Simulation summary

Ta6C5 [C2/m] was studied in DFT-r2SCAN, where its formation energy equals -0.72 eV/atom.
BeGe2P2 [P-4m2] was studied in r²SCAN+rVV10, where its formation energy equals -0.24 eV/atom.
Within DFT-r2SCAN, Ga₇RuO₇ [#14] (no spin) is found to have a formation energy of -1.66 eV/atom.
Zr2TiMo4CrN3 [P4/mmm] was studied in DFT-r2SCAN, where its formation energy equals -0.97 eV/atom.
Within r²SCAN+rVV10, BaIn₂Te₄ [#66] is found to have a formation energy of -0.96 eV/atom.
Within DFT-r2SCAN, clinopyroxene CaMgGe₂O₆ is found to have a formation energy of -2.46 eV/atom.
PdHf₂O₆ [#19] was studied in DFT-r2SCAN, where its formation energy equals -2.63 eV/atom.
Within DFT-r2SCAN, Ti3Pt5 [Amm2] is found to have a formation energy of -0.93 eV/atom.
Within DFT-r2SCAN, Y₂GaP [#63] is found to have a formation energy of -1.31 eV/atom.
Within r²SCAN+U, GaMoO₃ [#148] is found to have a formation energy of -2.03 eV/atom.
Within r²SCAN+rVV10, Cu₃AsTe₄ [#121] is found to have a formation energy of -0.04 eV/atom.
Within DFT-r2SCAN, W₃Pb [#12] is found to have a formation energy of 0.07 eV/atom.
Within DFT-r2SCAN, La₁₅Ni₈O₃₂ [#8] is found to have a formation energy of -2.89 eV/atom.
Within r²SCAN+rVV10, AgRuPO₅ [#139] is found to have a formation energy of -1.34 eV/atom.
Sc₄Ge₄NO₂F₂₇ [#1] was studied in r²SCAN+rVV10, where its formation energy equals -3.09 eV/atom.
Within r²SCAN+U, SrLaFeTcO₆ [#123] is found to have a formation energy of -2.65 eV/atom.
beta-Pt₂Si was studied in DFT-r2SCAN, where its formation energy equals -0.65 eV/atom. In the lab, Pt2Si (I4/mmm) shows a formation enthalpy of -190 kJ/mol (298.15 K, calorimetry).
Within r²SCAN+rVV10, Mn₂Au₃Sb₃ [#12] is found to have a formation energy of -0.12 eV/atom.
Within DFT-r2SCAN, Al₃BC₃ [#62] is found to have a formation energy of -0.22 eV/atom.
Within r²SCAN+rVV10, Bi₂TeS₂ [#62] is found to have a formation energy of -0.37 eV/atom.
Mn₁₂RuSn₃ [#229] was studied in DFT-r2SCAN, where its formation energy equals -0.07 eV/atom.
Within HSEsol, BaS₂ [#64] is found to have a formation energy of -1.57 eV/atom.
Within DFT-r2SCAN, BaYGe2 [Cmcm] is found to have a formation energy of -0.79 eV/atom.
Within DFT-r2SCAN, Mn₉Fe [#12] is found to have a formation energy of 0.02 eV/atom.
Within DFT-r2SCAN, CeTiGe₂ [#14] is found to have a formation energy of -0.76 eV/atom.
ScNbOSe₂ [#166] was studied in r²SCAN+rVV10, where its formation energy equals -2.10 eV/atom.
Within DFT-r2SCAN, Sc5Ge2 [Pmc21] is found to have a formation energy of -0.63 eV/atom.
Within DFT-r2SCAN, Mo2CoNi3Si3 [Pnma] is found to have a formation energy of -0.42 eV/atom.
Co3B7O13I [R3c] was studied in r²SCAN+U, where its formation energy equals -2.28 eV/atom.
CuTaWO₆ [#113] was studied in r²SCANh, where its formation energy equals -2.27 eV/atom.
Zn2InO4 [P-1] was studied in r²SCAN+rVV10, where its formation energy equals -1.56 eV/atom.
Within r²SCAN+U, YCrSbO₆ [#163] is found to have a formation energy of -2.46 eV/atom.